Sr6PdZn [P-31c, trigonal], Co(Pd), site fraction 1/4 by GGA-PBEsol → N(E) within ~0.4 eV of E_F 0.933 states/eV per atom
Y4N2S2Se [C2/m, monoclinic] by PET-MAD-S 1.6+D3(BJ) (machine-learned potential) → mean atomic volume 21.7 Å³/atom
WMoS3Te [Pm, monoclinic], sheet, 1-layer-thick film by DFT-LDA → computed E_g (direct) 1.472 eV
Na2ZrCl6 [R-3] by HSE06+D3(BJ) → computed E_g 4.91 eV
AgCuCdSiS4 [I-4] by HSEsol → computed widest DOS gap near the Fermi level E_F 2.025 eV, computed energy gap between occupied and unoccupied states 2.025 eV
TaRh3 (0001) [P63/mmc, hexagonal], film 6.6 angstroms in thickness by r2SCAN meta-GGA → WF 5.01 eV
SiN2 [Pa-3, cubic], Ru(Si), with 6.25% ruthenium by LAK → net spin magnetisation per cell 2 Bohr magnetons, maximum site-projected spin moment 1.443 Bohr magnetons
TiZnBi, (001) film, about 14 Å thick ({001} on the underlying tetragonal axes), with As for the outermost Bi by HSE06 hybrid DFT → N(E) within ~0.2 eV of E_F 0.410 states/eV per atom
BaLa3Ag4 [P4/mmm], Mg substituting for Ag, 1 in 16 by PET-OMat-S (machine-learned potential) → substitution energy E_sub 0.33 eV
Sc2MoMn [P4mm], (110) surface, 4.3 Å film by HISS → computed E_g 0.00 eV
Li2TiN2 [P-3m1], (11-20) surface, 4.6 Å film by GW (G0W0 from r2SCAN) → computed E_g 2.81 eV
Pt5In, (010) film, ≈12-Å-thick layer by GGA-PBEsol → lattice parameter along the a axis 3.945 Å, length of lattice vector b 3.993 Å, ⟨d_NN⟩ 2.756 Å, vertical distance between the top and bottom atoms 9.823 Å
B2 IrAl [Pm-3m] by GGA-PBEsol → N(E) within ~0.4 eV of E_F 0.361 states/eV per atom
CdZn7S7Se [Pm, monoclinic], V(S) (q = 0) (site 4 of 7), 32-atom supercell, referenced to the pure elements by HSE06 hybrid DFT → energy of formation 3.88 eV
Mn4CoAl5 [P4/mmm, tetragonal] by GGA-PBEsol → polycrystalline shear wave velocity 4.164 km s⁻¹, elastic Debye temperature θ_D 593.5 K
PdAu2In [I-4m2, tetragonal], V(Au) (q = 0) (site 2 of 2), 32-atom supercell, referenced to the pure elements by r2SCAN meta-GGA → energy of formation 0.35 eV
Cd2ZnSeTe2 [Cmc21] by GGA-PBEsol → bulk modulus K 48 GPa
Ca5As3 [P63/mcm, hexagonal], Ta(Ca) (14-fold site), site fraction 1/20 by r2SCAN meta-GGA → substitution energy E_sub 4.43 eV
D03 Fe3Ga, Ag(Ga), site fraction 1/8 by r2SCAN meta-GGA → substitution energy E_sub 1.80 eV
Nb8W (110) [I4/mmm, tetragonal], film 20.8 angstroms in thickness by GGA-PBEsol → WF 4.61 eV
Ir2Pt [Cmcm, orthorhombic] by r2SCAN+rVV10 → N(E) within ~0.4 eV of E_F 1.133 states/eV per atom
Pb7S2Se2Te3 (100) [P-1, triclinic], film 8.9 angstroms in thickness by HISS+SOC → conduction band minimum below the vacuum level 4.38 eV
La2Co2Pb3GeSi2 [C2, monoclinic] by GGA-PBEsol → computed E_g 0.00 eV
β-KP2SbSe6, V(P) (q = 0) (site 2 of 2), 40-atom supercell, referenced to the pure elements by HSE06 hybrid DFT → energy of formation 1.83 eV
CmPd3 [Pm-3m, cubic], V(Pd) (q = 0), 32-atom supercell, Cm-rich conditions by GGA-PBEsol → energy of formation 0.49 eV
SrPtGe (001) [P213, cubic], film 13.2 angstroms in thickness by MS1 → computed E_g 0.00 eV
Rb2OsF6 [Fm-3m, cubic] by r2SCAN+D3(BJ)-ATM (remark: doubtful: the cell's symmetry or starting geometry may have kept it from a lower structure) → N(E) within ~0.2 eV of E_F 0.893 states/eV per atom
Hf2Zr2TiSe10 [Cm, monoclinic], sheet, 2L by HSE06+D3 → cleavage energy E_cl 0.26 J/m²
Sn4PbGe3Se2Te6 [Pm, monoclinic] by r2SCAN meta-GGA (remark: doubtful: it includes the strain energy of another functional's geometry) → E_f -0.22 eV per atom
MgAg2Zn [Fm-3m], (110) surface, 9.0 Å film by r2SCAN meta-GGA → N(E) within ~0.2 eV of E_F 0.322 states/eV per atom
CsCl-type LaAg [Pm-3m, cubic] by WC → computed E_g 0.00 eV; vs lab value: band gap = 0 eV (a metal, no gap)
Hf2TiCrN4 [I-4m2], W substituting for Cr, 1 in 4 by GGA-PBEsol → substitution energy E_sub 0.78 eV